PbN3Cl in P2_1/m, +2.4% uniaxial strain along [001] / DFT (PBEsol) / mean atomic volume 16.8 Å³/atom
In4BSb5 in R3m / HSE06 hybrid DFT / mean atomic volume 31.7 Å³/atom
SrVZnF6 in P312 / DFT (PBEsol) / mean atomic volume 14.3 Å³/atom
CaZnSn in F-43m / PET-MAD-S 1.6 (machine-learned potential) / mean atomic volume 24.6 Å³/atom; vs measured: CaZnSn (P63mc): volume 23.86 Å³/atom (diffraction)